First-principles data

[DFT (PBE)] alpha-LiAlO2, +2.4% equibiaxial strain in (0001): strain energy E_s = 13.35 meV/atom, average in-plane stress (tensile positive) = 10.29 GPa
[GFN1-xTB (tight binding)] wurtzite InAs in P63mc, -4.5% biaxial strain in the (0001) plane, other dimensions held: lowest Γ-point phonon frequency excluding acoustic modes (imaginary reported as negative) = -35.70 1/cm
[DFT (PBE)] NbSe2, two-dimensional crystal, biaxial in-plane strain ε = -0.75%: near-Fermi-level density of states (DOS, window half-width ≈ 0.2 eV) = 0.896 states/eV per atom, strain energy E_s = 1.641 meV/atom, average in-plane stress (tensile positive) = -0.919 N/m
[PBEsol+D3(BJ)] GaAl4Sb5 in Imm2, +2% uniaxial strain along [010], other dimensions held: calculated direct band gap = 0.916 eV; vs measured: Al0.8Ga0.2Sb (alloy, F-43m): band gap 1.49 eV (300 K, cast ingot, p-type 8.6e17 to 2.8e18 cm-3, optical)
[DFT (r2SCAN)] Ag2PbSnS4 in C2/m (remark: doubtful: it includes the strain energy of another functional's geometry): enthalpy of formation = -0.35 eV/atom
[DFT (PBE)] monoclinic Sn2PbSi5 in Cm, no. 8: mass per unit volume = 4.618 g/cm³, nearest-neighbor distance averaged over all atoms = 2.509 Å, lattice constant a = 8.309 Å, b lattice parameter = 8.424 Å, unit-cell parameter c = 6.011 Å, β angle of the conventional unit cell = 90.18 deg
[SevenNet-l3i5 (machine-learned potential)] tetragonal Sn2GaNbO6 in P4/mmm, no. 123: enthalpy of formation = -1.71 eV/atom
[DFT (PBE)] orthorhombic TmLaMn2Ag4 in Cmcm, no. 63: lattice constant a = 4.555 Å, b lattice parameter = 16.80 Å, unit-cell parameter c = 9.195 Å
[DFT (PBEsol)] cubic KCaPbNbO6 in F-43m, no. 216: mass per unit volume = 5.762 g/cm³, nearest-neighbor distance averaged over all atoms = 2.165 Å, lattice constant a = 8.183 Å, mean distance between the lead site and the 6 closest atoms = 2.130 Å
[DFT (PBE)] tetragonal Ca2Mn6AsP4 in I4mm, no. 107: lattice constant a = 3.838 Å, unit-cell parameter c = 26.41 Å
[PET-MAD-S 1.6 (machine-learned potential)] trigonal Zr2CN in P-3m1, no. 164 (remark: without LO-TO splitting): maximum zone-center phonon frequency (no LO-TO splitting) = 673 1/cm
[PBE+D3(BJ)] orthorhombic CrO3 in Ama2, no. 40: V/N = 14.6 A^3/atom; vs measured: volume 14.71 Å³/atom (diffraction)